Simulation summary

Formula	Space group	Functional	Result	lab value
Sc2MoN	P4/nmm	r²SCAN	volume per atom 15.3 A^3/atom	-
intermetallic Co5Al	Cmmm	r²SCAN	magnetic anisotropy field μ₀H_K calculated self-consistently with r²SCAN 0.5 T; self-consistent r2SCAN magnetic hardness parameter 0.41; upper bound on (BH)_max from self-consistent r2SCAN 426 kJ/m³; magnetization μ_0M (r2SCAN) 1.55 T	-
ScVO4	P21	r²SCAN	compression modulus 151 GPa	ScVO4 (zircon, I41/amd): bulk modulus = 178 GPa (300 K, high-pressure powder XRD)
CrB2C2	Pnnm	r²SCAN	volume per atom 8.2 A^3/atom	-